First-principles data

Ca2RuSi2 (C2/m)
functional: r2SCAN
atomic volume: 20.8 Å3/atom

GeS2 (P21/c)
functional: r²SCAN+D3(BJ)
atomic volume: 24.3 Å3/atom
experimental value: GeS2 (I-42d): volume 22.88 Å³/atom (diffraction)

Al7Cu2Hf3 (R-3m)
functional: MACE-MPA-0 (machine-learned potential)
atomic volume: 16.3 Å3/atom

Co3Rh (Pm-3m)
functional: r2SCAN
remark: doubtful
atomic volume: 11.9 Å3/atom

Hf2Te3Se3 (Pm)
functional: rev-vdW-DF2
atomic volume: 26.9 Å3/atom

PtBa6S5 (C2/m)
functional: PET-OMAD-S (machine-learned potential)
atomic volume: 31.8 Å3/atom

Ga4Co5Ge (P4/mmm)
functional: r2SCAN
remark: doubtful
atomic volume: 11.7 Å3/atom

AuRbS2 (P4/mbm)
functional: PBEsol
atomic volume: 26.0 Å3/atom

Zn2Cd3S2Se3 (R3m)
functional: Stillinger-Weber (force field)
atomic volume: 24.3 Å3/atom

SrRbSb (P4/nmm)
functional: PBEsol
atomic volume: 44.3 Å3/atom

Sn4NbTa (I422)
functional: HSE06
atomic volume: 22.1 Å3/atom

alpha-ZrSi (Pnma)
functional: r2SCAN
atomic volume: 17.7 Å3/atom
experimental value: volume 17.41 Å³/atom (diffraction)

ZnAu5Sb (P4/mmm)
functional: PET-MAD-S 1.6 (machine-learned potential)
atomic volume: 19.4 Å3/atom

In3CuLa (Fmm2)
functional: vdW-DF-cx
atomic volume: 23.6 Å3/atom

Cu4Zr4Si3GeAs4 (I-42m)
functional: r2SCAN
atomic volume: 16.3 Å3/atom

AuRb2K3O2Te (P-4m2)
functional: PBEsol
atomic volume: 30.8 Å3/atom

CuW4Ta5 (P4/mmm)
functional: r²SCAN+SOC
atomic volume: 16.5 Å3/atom

ScTi2Ga4 (I4/mmm)
functional: PBEsol
atomic volume: 16.4 Å3/atom

In2CuNi2 (P-3m1)
functional: PBEsol
atomic volume: 15.5 Å3/atom

CdZnPd2Pt2Sc2 (P-4m2)
functional: PBEsol
atomic volume: 16.0 Å3/atom

Ag2AuSn (Cmcm)
functional: HSE12s
atomic volume: 19.6 Å3/atom

L-Mg2NF
functional: HSE06
atomic volume: 10.9 Å3/atom
experimental value: volume 11.00 Å³/atom (diffraction)

Hg2Cd2BeS5 (P1)
functional: SevenNet-0 (machine-learned potential)
atomic volume: 23.5 Å3/atom

trigonal BaSi2
functional: mBEEF
atomic volume: 25.4 Å3/atom
experimental value: volume 25.20 Å³/atom (diffraction)